We ran GGA-PBEsol on vacancy-ordered double perovskite Rb₂PdCl₆ (remark: doubtful) and found that its static dielectric constant κ is 6.8.

When In₂Ga₂AsSb₃ [R3m] is calculated with GGA-PBE, the D(E) averaged from about 0.4 eV below to about 0.4 eV above EF is 0.096 states/eV per atom.

When L11 NiCu(101̄0) [R3̄m] (thickness t = 4.3 Å) is calculated with GGA-PBEsol (remark: doubtful), the maximum local spin moment is 0.567 μ_B.

When Na₆ZnSn₂ [C2/m] is calculated with PET-OMat-S (machine-learned potential), the atomic volume is 29.0 Å³/atom. Experimentally, it has a volume of 28.26 Å³/atom (293 K, diffraction).

We ran GGA-PBEsol on Br_Se (3-fold site) in Mo₆InSe₈ Chevrel phase (substitution level 1/16) and found that its D(E) averaged from about 0.4 eV below to about 0.4 eV above EF is 0.492 states/eV per atom.

We ran GGA-PBE on Pt_Co in Fe₇Co [Im3̄m] (substitution level 1/4) and found that its D(E) averaged from about 0.4 eV below to about 0.4 eV above EF is 0.726 states/eV per atom, its spin polarization near the Fermi level is -3.21 %, its net μ_spin per cell is 75.67 μ_B and its maximum local spin moment is 2.604 μ_B.

When IrCuAl₄ [R3̄m] is calculated with GGA-PBE, the D(E) averaged from about 0.4 eV below to about 0.4 eV above EF is 0.369 states/eV per atom.

When W₂MoGe₂Si₄ [Fmm2] is calculated with PET-OMAD-S (machine-learned potential), the bulk modulus B0 is 201 GPa.

We ran GGA-PBEsol on the (11-20) surface of Zn4SSe2Te [P3m1] (10.0 Å film) and found that its average nearest-neighbour interatomic distance is 2.379 angstrom, its film thickness t from the outermost nuclear positions is 8.985 angstrom and its shortest nearest-neighbor distance is 2.237 angstrom.

When a neutral Zr-on-Ti antisite (site 2 of 2) in HfZrTi2O8 [I-4m2] (36-atom cell) is calculated with r²SCAN, the computed largest gap near EF is 4.040 eV and the computed gap between the highest occupied and lowest unoccupied levels is 4.040 eV.

We ran PET-MAD-S 1.6+D3(BJ) (machine-learned potential) on InGa7Se8 [Pm] and found that its arithmetic mean of the Voigt and Reuss shear moduli is 19.00 GPa, its VRH-averaged elastic modulus E is 47.65 GPa and its Poisson's ratio νH in the Hill approximation is 0.254.

When V_Te⁰ in wurtzite CdTe [P6₃mc] (36-site supercell, μ_Te at the Te-rich limit) is calculated with PBE+D3(BJ) (remark: doubtful: it includes the strain energy of another functional's geometry), the formation enthalpy is 2.36 eV.

We ran SevenNet-0 (machine-learned potential) on AuAg(010) [Pmmn] (thickness t = 8.1 Å) and found that its surface energy per unit area is 0.86 J m⁻².

We ran GGA-PBEsol on A-type Sc₂O₃(0001) (thickness t = 5.5 Å) and found that its ionization energy is 7.12 eV.

When ordered Hf₀.₅Ti₀.₅N(110) [P4/mmm] (thickness t = 4.4 Å) is calculated with GGA-PBEsol, the average nearest-neighbour interatomic distance is 2.102 angstrom, the film thickness t from the outermost nuclear positions is 2.312 angstrom and the shortest nearest-neighbor distance is 2.086 angstrom.

When V_Ga⁰ in GaAlS₃ [P1̄] (supercell of 30 atoms) is calculated with PBE+D4, the net μ_spin per cell is 1 μ_B and the maximum local spin moment is 0.510 μ_B.